Calculated properties

## CaGe in Cmcm, no. 63, (010) slab, Ca termination above Ge
r²SCAN results
outer atoms move out from slab middle (Ca): -0.07 Å

## tetragonal SrTiO3 in I4/mcm, (101) surface, ending in half a plane of SrO3 over Ti, SrO3 and Ti, from the bulk band edges
HSE results
ionization energy: 6.91 eV
expt.: SrTiO3 (cubic perovskite, Pm-3m): ionisation energy = 7.5 eV ((001) face, photoelectron spectroscopy)

## Cs₂LiLuCl₆ in Fm3̄m, no. 225, (111) slab, a half-occupied layer of Li termination above CsCl₃
r²SCAN+rVV10 results
surface energy: 0.29 J/m²

## CaAl2Te4 in P4/nbm, Mg on Al's site, site 2d at 0.75 0.25 0.5
r²SCAN+rVV10 with HSE06 band edges results
remark: further charges may be stable
unpaired electrons (charge 0): 1
unpaired electrons (charge -1): 0.00

## D011 nickel trialuminide
r²SCAN results
nearest neighbours (Ni–Al): 2.43 Å

## monoclinic hafnium oxide, complex formed by carbon on the oxygen site and carbon on the oxygen site
r²SCAN results
remark: C_O–C_O(+6) may not be converged; a level of C_O–C_O may be missing
binding energy (positive if they attract) (C_O(+3) + C_O(+3) → C_O–C_O(+6)): 2.02 eV

## WRh₃ in P6₃/mmc, no. 194, (101̄1) slab, WRh termination above 2 Rh
r²SCAN results
outer atoms move out from slab middle (W): -0.28 Å
outer atoms move out from slab middle (Rh): -0.09 Å

## yttrium orthoaluminate in Pnma, no. 62, hydrogen interstitial defect
r²SCAN with HSE06 band edges results
transition level above valence band (+1/-1): 4.64 eV
transition level below conduction band (+1/-1): 2.72 eV